Simulation summary

When D022 VNi3 (#139) (under uniaxial strain of +0.8% in the [001] direction) is calculated with DFT-HSE06 (remark: without LO-TO splitting), the highest-frequency Γ mode without LO–TO splitting is 288 cm-1. We ran PET-OMAD-S (machine-learned potential) on SrAgIn (#44) (-2.25% biaxial strain parallel to (001), zero out-of-plane strain) (remark: without LO-TO splitting) and found that its highest-frequency Γ mode without LO–TO splitting is 150 cm-1. We ran MACE-MPA-0 (machine-learned potential) on W2VSi2Ge (Cmmm) (remark: without LO-TO splitting) and found that its highest-frequency Γ mode without LO–TO splitting is 344 cm-1. When ordered CsAuSe0.5Te0.25S0.25 (#44) (constrained to the Rb4Au4Se2TeS lattice) is calculated with DFT-r2SCAN (remark: without LO-TO splitting), the highest-frequency Γ mode without LO–TO splitting is 331 cm-1. We ran BEEF-vdW on NiCuAl2 (P4/mmm) (on the lattice of NiPtAl2) (remark: without LO-TO splitting) and found that its highest-frequency Γ mode without LO–TO splitting is 302 cm-1. We ran HSE06+D3(BJ) on silicon monosulfide (#36) (remark: without LO-TO splitting) and found that its highest-frequency Γ mode without LO–TO splitting is 618 cm-1. When aluminum sulfide (#12) (-2% (001) biaxial strain) is calculated with HSE06+D3(BJ) (remark: without LO-TO splitting), the highest-frequency Γ mode without LO–TO splitting is 579 cm-1. We ran DFT-PBEsol on Ta2Se3 (P21/m) (-2.4% biaxial strain in the (100) plane) (remark: without LO-TO splitting) and found that its highest-frequency Γ mode without LO–TO splitting is 293 cm-1. We ran DFT-r2SCAN on ordered Ta0.75Nb0.25CoGe (#215) (under uniaxial strain of +0.5% in the [110] direction) (remark: without LO-TO splitting) and found that its highest-frequency Γ mode without LO–TO splitting is 319 cm-1. When YPd2Al (#194) (at 3 GPa) is calculated with DFT-r2SCAN (remark: without LO-TO splitting), the highest-frequency Γ mode without LO–TO splitting is 298 cm-1. We ran EAM (force field) on MoCu4 (#166) (remark: without LO-TO splitting) and found that its highest-frequency Γ mode without LO–TO splitting is 245 cm-1. When Ti2VMoC4 (#10) is calculated with PET-MAD-S 1.6 (machine-learned potential) (remark: without LO-TO splitting), the highest-frequency Γ mode without LO–TO splitting is 711 cm-1. When CdMg7S5Se3 (P3m1) is calculated with PET-OMat-S (machine-learned potential) (remark: without LO-TO splitting), the highest-frequency Γ mode without LO–TO splitting is 380 cm-1. When Ta2CrIr (#123) (-3.6% biaxial strain parallel to (001), zero out-of-plane strain) is calculated with DFT-HSE06 (remark: without LO-TO splitting), the highest-frequency Γ mode without LO–TO splitting is 321 cm-1. When WInO4 (#65) (+1% (001) biaxial strain) is calculated with DFT-HSE06 (remark: without LO-TO splitting), the highest-frequency Γ mode without LO–TO splitting is 820 cm-1. When SrMg2Zn2Ga2 (R-3m) is calculated with PET-OMat-S (machine-learned potential) (remark: without LO-TO splitting), the highest-frequency Γ mode without LO–TO splitting is 235 cm-1. We ran rVV10 on Zr3SeS5 (R3) (remark: without LO-TO splitting) and found that its highest-frequency Γ mode without LO–TO splitting is 305 cm-1. When BaLaCu4 (#191) is calculated with DFT-PBEsol (remark: without LO-TO splitting), the highest-frequency Γ mode without LO–TO splitting is 172 cm-1. When LiNi2Si (#225) is calculated with DFT-HSE06 (remark: without LO-TO splitting), the highest-frequency Γ mode without LO–TO splitting is 516 cm-1. When RuSn2 (I4/mcm) (+1.6% biaxial strain in the (100) plane, other dimensions held) is calculated with DFT-PBEsol (remark: without LO-TO splitting), the highest-frequency Γ mode without LO–TO splitting is 217 cm-1. When ordered TaMoS3.5Se0.5 (#156) is calculated with r2SCAN+D3(BJ) (remark: without LO-TO splitting), the highest-frequency Γ mode without LO–TO splitting is 455 cm-1. In experiments on unstrained Si (4-layer polytype, P63/mmc), the highest zone-centre phonon is 516 cm⁻¹ (powder, Raman at room temperature). When hexagonal diamond Si (P63/mmc) (-0.75% biaxial strain in the (0001) plane) is calculated with EDIP (force field) (remark: without LO-TO splitting), the highest-frequency Γ mode without LO–TO splitting is 628 cm-1. We ran DFT-PBEsol on Mn2CoGe (#216) (remark: doubtful; without LO-TO splitting) and found that its highest-frequency Γ mode without LO–TO splitting is 268 cm-1. We ran DFT-r2SCAN on half-Heusler NbIrGe (F-43m) (remark: without LO-TO splitting) and found that its highest-frequency Γ mode without LO–TO splitting is 221 cm-1. We ran PET-OMat-S (machine-learned potential) on La2PtCuGe2 (#187) (remark: without LO-TO splitting) and found that its highest-frequency Γ mode without LO–TO splitting is 206 cm-1. When SrYIn4 (I-4m2) is calculated with SevenNet-0 (machine-learned potential) (remark: without LO-TO splitting), the highest-frequency Γ mode without LO–TO splitting is 164 cm-1. When ordered In0.2Ga0.8P0.2As0.8 (#160) (at 2 GPa) is calculated with DFT-PBEsol (remark: without LO-TO splitting), the highest-frequency Γ mode without LO–TO splitting is 365 cm-1. When ordered MgTe0.25Se0.75 (#221) is calculated with DFT-HSE06 (remark: without LO-TO splitting), the highest-frequency Γ mode without LO–TO splitting is 271 cm-1. We ran DFT-HSE06 on Ni4NbWAl6 (#12) (constrained to the Ti4NbWAl6 lattice) (remark: without LO-TO splitting) and found that its highest-frequency Γ mode without LO–TO splitting is 344 cm-1. We ran DFT-r2SCAN on ordered MgSe0.125Te0.875 (#156) (remark: without LO-TO splitting) and found that its highest-frequency Γ mode without LO–TO splitting is 310 cm-1. We ran DFT-PBEsol on ordered Cd0.25Mg0.75Se (#166) (remark: without LO-TO splitting) and found that its highest-frequency Γ mode without LO–TO splitting is 317 cm-1. We ran DFT-PBEsol on Ta2W3Mn (#166) (constrained to the Ta2V3Mn lattice) (remark: without LO-TO splitting) and found that its highest-frequency Γ mode without LO–TO splitting is 410 cm-1.